Task: estimate the PBEsol result for TiAs (space group P63/mmc, no. 194).
Answer: mean atomic volume 16.8 Å3/atom

Task: estimate the PET-OMat-S+D3(BJ) (machine-learned potential) result for Rb4PdPtC4 (space group C2/m, no. 12).
Answer: mean atomic volume 26.1 Å3/atom

Task: estimate the r²SCAN result for w-BN.
Answer: mean atomic volume 5.9 Å3/atom
In experiments on BN (F-43m), the volume is 5.91 Å³/atom (diffraction).

Q: What does LDA give for NiZnAs2Te2 (space group Pmn21, no. 31)?
A: The mean atomic volume is 24.0 Å3/atom.

Q: What does MACE-MPA-0 (machine-learned potential) give for CoNiAlAs (space group Pmc21, no. 26)?
A: The mean atomic volume is 13.3 Å3/atom.

Q: What does PBEsol give for In2GaAs2Sb (space group Imm2, no. 44)?
A: The mean atomic volume is 28.2 Å3/atom.

Task: estimate the PBE result for HfTiCo3GeSi3 (space group Pm, no. 6).
Answer: mean atomic volume 13.7 Å3/atom

Task: estimate the WC result for Li3Cl2I (space group I4/mmm, no. 139).
Answer: mean atomic volume 20.1 Å3/atom

Q: What does PET-OMAD-S (machine-learned potential) give for Ga2AlN2P (space group I-4m2, no. 119)?
A: The mean atomic volume is 13.5 Å3/atom.

Task: estimate the MACE-MPA-0 (machine-learned potential) result for Nb4SiGe2Sn3 (space group Imm2, no. 44).
Answer: mean atomic volume 21.1 Å3/atom

Q: What does PBEsol give for Zn6As2PBr3 (space group P1, no. 1)?
A: The mean atomic volume is 21.9 Å3/atom.

Task: estimate the PBE+D3(BJ) result for CdSnS3 (space group R3m, no. 160).
Answer: mean atomic volume 21.6 Å3/atom

Task: estimate the PBEsol result for α-YAl3.
Answer: mean atomic volume 19.2 Å3/atom

Q: What does PBE+D3(BJ) give for SiSe2 (space group Ibam)?
A: The mean atomic volume is 26.8 Å3/atom.
In the lab, it shows a volume of 28.25 Å³/atom (diffraction).

Task: estimate the PBE result for altaite (PbTe).
Answer: mean atomic volume 35.4 Å3/atom
When PbTe (Fm-3m) is measured, the volume is 33.36 Å³/atom (120 K, diffraction).

Q: What does SevenNet-l3i5 (machine-learned potential) give for YAlO3 (space group Imma, no. 74)?
A: The mean atomic volume is 10.5 Å3/atom.
As measured, YAlO3 (P63/mmc) has a volume of 12.34 Å³/atom (diffraction).